First-principles data

At the PBE+D3 level, HAsS3 (space group R-3) shows an atomic volume of 17 Å³ per atom.
At the DFT-PBEsol level, WHfCSi (space group R3m) (-0.8% isotropic strain within the (0001) plane) shows an atomic volume of 14 Å³ per atom.
At the PET-MAD-S 1.6 (machine-learned potential) level, MoGeSi (space group Pnma) (+2.4% isotropic strain within the (001) plane) shows an atomic volume of 15 Å³ per atom.
According to DFT-PBE, GaTiLa2S6 (space group Fm-3m) has an atomic volume of 21 Å³ per atom.
According to r²SCAN+rVV10, MoNb2Ta2C5 (space group R-3m) has an atomic volume of 11 Å³ per atom.
According to DFT-HSE06, GeBi2Se2Te2 (space group I-4m2) (remark: doubtful: the step to a band edge, which was taken from another method's bands, may not hold here) has a calculated band gap of 0.0 eV.
According to DFT-PBEsol, ordered Cd0.5Hg0.5Se (space group P-4m2) has an atomic volume of 29 Å³ per atom.
According to DFT-PBEsol, InAg (space group Cmmm) has a density of states N(E) averaged over approximately EF ± 0.2 eV of 0.282 states/eV per atom and an average electron speed at the Fermi level of 12.07 10⁵ m/s.
According to PET-OMat-S (machine-learned potential), CuO (space group P42/mmc) has an atomic volume of 11 Å³ per atom. In experiments on CuO (C2/c), the volume is 10.13 Å³/atom (diffraction).
According to MACE-MPA-0 (machine-learned potential), Pt2Ni2SiGe3 (space group Pm) (-0.5% uniaxial strain along [001]) has an energy relative to the unstrained structure of 0.125 meV per atom and an applied uniaxial stress (σ > 0 for tension) of -0.511 GPa.
At the DFT-PBE level, lanthanum niobate (space group Cmmm) shows a calculated minimum direct band gap of 2.417 eV. Experimentally, LaNbO4 (monoclinic fergusonite, C2/c) has a band gap of 4.35 eV (powder, UV-vis diffuse reflectance).
According to DFT-r2SCAN, B2NP (space group R3m) (+2% isotropic strain within the (0001) plane) has a lowest q = 0 optical phonon frequency ν_opt (minus sign if imaginary) of 304.7 cm-1.
According to PBE+D3(BJ), GaInCu2Se4 (space group I-4) has a calculated band gap of 0.0 eV.
At the SCAN level, TaNbSb2 (space group Cc) (remark: doubtful: it includes the strain energy of another functional's geometry) shows a formation energy of -0.1 eV/atom.
At the GFN1-xTB (tight binding) level, ordered Sn0.2Si0.8C (space group P3m1) (+3% strain along [1-100], no Poisson relaxation) shows a mh* (harmonic average over directions) of 1.068 mₑ, an energy relative to the unstrained structure of 12.49 meV per atom and an applied uniaxial stress (σ > 0 for tension) of 11.17 GPa.
According to rev-vdW-DF2, AgPdCs2F6 (space group Fm-3m) has a density of states N(E) averaged over approximately EF ± 0.2 eV of 0.394 states/eV per atom.
At the DFT-r2SCAN level, GaIn5As6 (space group P-4m2) (at 0.5 gigapascals) shows a ΔV/V of -0.805 %.
At the WC level, SrPbNb2O6 (space group P4/mmm) shows a calculated band gap of 0.0 eV.
At the DFT-PBEsol level, GaB2N3 (space group Imm2) (+0.8% isotropic strain within the (001) plane) shows a calculated band gap of 2.9 eV.
According to EAM (force field), C15 PbAu2 (+1.6% isotropic strain within the (001) plane) (remark: without LO-TO splitting) has a highest phonon wavenumber at q = 0 (without LO–TO splitting) of 124 cm-1.
According to PET-MAD-S 1.6 (machine-learned potential), MoNb2HfSi4 (space group Pmmm) (at 10 gigapascals) has an atomic volume of 15 Å³ per atom.
According to SevenNet-l3i5 (machine-learned potential), Ga2Pd2Sm (space group I4/mmm) (+1% isotropic strain within the (110) plane) (remark: doubtful: it relaxed to a cell whose proportions differ from the given one's by over 8%) has an energy relative to the unstrained structure of 1.109 meV per atom and an average in-plane stress (tensile positive) of 0.946 GPa.
At the PET-OMat-S (machine-learned potential) level, Hf2TaC2Si (space group P3m1) shows an atomic volume of 14 Å³ per atom.
At the HSE06@PBE level, TaNbO5 (space group P2/m) (-1.2% biaxial strain in the (001) plane) shows a calculated minimum direct band gap of 4.702 eV.
According to RPBE, a free-standing 2D crystal of VHfS2Se2 has a density of states N(E) averaged over approximately EF ± 0.2 eV of 0.740 states/eV per atom and a max. atomic spin moment ms of 0.001 μB.
At the rigid-ion Morse (force field) level, MnMg3O4 (space group Pm-3m) (-2% isotropic strain within the (001) plane) shows an atomic volume of 10 Å³ per atom.
At the DFT-PBEsol level, NbZrSi4 (space group F222) shows a density of states N(E) averaged over approximately EF ± 0.2 eV of 0.222 states/eV per atom.
According to DFT-PBEsol, Ti2HfSiO8 (space group Pmmm) has an average electron effective mass of 0.87 mₑ.
At the PET-OMAD-S (machine-learned potential) level, Ti2PbSrO6 (space group P4/mmm) (+1.2% isotropic strain within the (001) plane) shows an energy relative to the unstrained structure of 3.553 meV per atom and an average in-plane stress (tensile positive) of 3.906 GPa.
At the DFT-PBEsol level, CdZn3S3Se (space group R3m) (remark: without LO-TO splitting) shows a highest phonon wavenumber at q = 0 (without LO–TO splitting) of 307 cm-1.
According to PBE+SOC, halite (sodium chloride) (remark: without LO-TO splitting) has a highest phonon wavenumber at q = 0 (without LO–TO splitting) of 175 cm-1. Experimentally, NaCl (Fm-3m) has a highest zone-centre phonon of 164 cm⁻¹ (film, far-infrared transmission).
According to rev-vdW-DF2, Zr6FeTe2 (space group P-62m) (+3% uniaxial strain along [1-100]) has a density of states N(E) averaged over approximately EF ± 0.2 eV of 0.796 states/eV per atom.